Calculated properties

Within DFT-HSE06, TiSrLi₂O₄ (P6₃cm) is found to have a computed band gap of 5.56 eV. Ba₂XeO₆ (Fm-3m) was studied in DFT-PBE, where its computed band gap equals 1.92 eV. GaRhY (Pnma) was studied in DFT-PBE, where its net magnetic moment μ equals 0.00 μB per atom. Within r2SCAN+rVV10, Ir₃TeBr₇ (Cm) is found to have a V/N of 26.3 Å³/atom. Within DFT-r2SCAN, GdRuB2 (Pnma) is found to have a max. atomic moment of 6.98 μB, a saturation magnetic polarisation Js of 1.53 T, an absolute value of the spin polarization at EF of 15 % and a ferromagnetic stabilization energy relative to the lowest competing magnetic order of 17 meV per magnetic atom. Co₂LuSi₂ (I4/mmm) was studied in DFT-PBE, where its net magnetic moment μ equals 0.00 μB per atom. MnCuSeI (I2₁2₁2₁) was studied in DFT-HSE06, where its computed band gap equals 2.56 eV. Within DFT-HSE06, SnTlF₃ (Cc) is found to have a computed band gap of 3.69 eV. CdBiO₂F (P-1) was studied in DFT-r2SCAN, where its compression modulus equals 43 GPa. Within DFT-r2SCAN, CuCsF₃ (Cmcm) is found to have a V/N of 17.8 Å³/atom. Within DFT-r2SCAN, Ru₄ScSi₃ (Im-3m) is found to have a formation energy from the elements of -0.74 eV per atom. Within DFT-r2SCAN, MnVMgH₆ (F-43m) is found to have a V/N of 6.8 Å³/atom. Within r2SCAN+U, Sr2ScMoO6 (P-1) is found to have a net magnetic moment μ of 0.00 μB per atom. Na2MnSnSe4 (I-4) was studied in DFT-r2SCAN, where its formation energy from the elements equals -0.93 eV per atom. Within DFT-r2SCAN, NdMg3 (Fm-3m) is found to have a V/N of 25.4 Å³/atom. Measurements on it find a volume of 25.23 Å³/atom (diffraction). Within DFT-HSE06, ScRbS₂ (R-3m) is found to have a computed band gap of 2.81 eV. Within DFT-r2SCAN, Na₂B₄O₇ (C2) is found to have a net magnetic moment μ of 0.00 μB per atom. Ca₄SeS₃ (I-43m) was studied in r2SCAN+rVV10, where its crystal density equals 2.96 g/cm^3, its formation energy with respect to competing phases equals 6 meV per atom and its E_coh per atom equals 5.04 eV per atom. Within r2SCAN with independent particles and HSE06's gap, where absorption reaches 1 per μm, CuPSe₄ (C2/c) (gap: HSE06, wavelength: 589, thickness: 500) (remark: by direct transitions alone, 0.08 eV above the indirect gap) is found to have a threshold energy hν for an absorption coefficient of 1 per micron of 1.47 eV. Within DFT-r2SCAN, Ru₂Cr₂C (P6₃/mmc) is found to have a formation energy from the elements of 0.11 eV per atom. MnLi₂OS (Imma) was studied in DFT-r2SCAN, where its crystal density equals 3.16 g/cm^3, its formation energy with respect to competing phases equals 20 meV per atom and its E_coh per atom equals 4.09 eV per atom. Os₂Re₂P (P6₃/mmc) was studied in DFT-PBE, where its V/N equals 14.1 Å³/atom. Within DFT-PBE, FeMnVSi (F-43m) is found to have a V/N of 11.1 Å³/atom. Within DFT-HSE06, kesterite ZnCu₂SiSe₄ is found to have a V/N of 21.5 Å³/atom.